First-principles data

compound & symmetry & case & theory & electron affinity [eV] & experiment \\
\hline
WS2 & P63/mmc & sheet, 1 layer & LDA & 4.0 & WS2 (R3m): electron affinity 3.62 eV (film, 1 layer, inverse photoemission with UPS) \\